DFT results

[PBE+D3] AsGa3N2(1 0 0) surface in I-4m2, 7.0 Å film: work function φ = 4.02 eV
[PBE] ordered Hf0.5Ti0.5N(1 1 0) surface in P4/mmm, 4.4 Å film: work function φ = 2.48 eV
[PBE] ordered Ga0.2Al0.8, (001) surface slab, about 12 Å thick ({311} on the underlying cubic axes), with Zn for the outermost Al: work function φ = 4.15 eV
[r2SCAN+SOC] niobium sulfide Nb3S4 in P6_3/m, (0001)-oriented surface, 5.0 Å film: work function φ = 4.29 eV
[PBEsol] PdNi3 in Pmmm, (110) surface, 4.1 Å film: work function φ = 5.19 eV
[LDA] Al, (111) surface slab, about 12 Å thick, with Sb for the outermost Al: work function φ = 4.28 eV
[r2SCAN] aluminum antimonide AlSb in Cmcm, (1 0 0)-oriented surface, 8.2 Å film: work function φ = 4.48 eV [measured: AlSb (zincblende, F-43m): work function = 4.86 eV]
[r2SCAN] ruthenium nickel silicide RuNiSi4 in P4/mmm, (1 0 1)-oriented surface, 6.4 Å film: work function φ = 5.12 eV
[PBE+D3(BJ)] SSnTe in P3m1, freestanding sheet, 2 layers: work function φ = 5.44 eV
[PBE] intermetallic PdNi(11-20) surface in R-3m, 8.0 Å film: work function φ = 4.66 eV
[PBEsol] rutile MoO2 in P42/mnm, (100) surface, 6.9 Å film: work function φ = 4.53 eV [measured: MoO2 (P21/c): work function = 5.9 eV (photoemission spectroscopy)]
[PBE] bcc Fe in Im-3m, (001) surface, 5.7 Å film: work function φ = 3.96 eV [measured: work function = 4.4 eV ((001) face, approximate value)]
[r2SCAN] zirconium bromide ZrBr in R-3m, freestanding sheet, 1 layer (remark: doubtful): work function φ = 3.40 eV
[PBEsol] β-SbO2 in C2/c, (001) surface, 6.5 Å film: work function φ = 6.31 eV
[LAK] half-Heusler PtSbY(1 1 0) surface, 9.2 Å film: work function φ = 3.59 eV
[PBE] intermetallic PtSn4(1 1 0) surface in Ccce, 5.6 Å film: work function φ = 4.29 eV [measured: PtSn4 (orthorhombic PtSn4, Ccce): work function = 4.7 eV (film, (010) face, photoemission secondary electron cut-off)]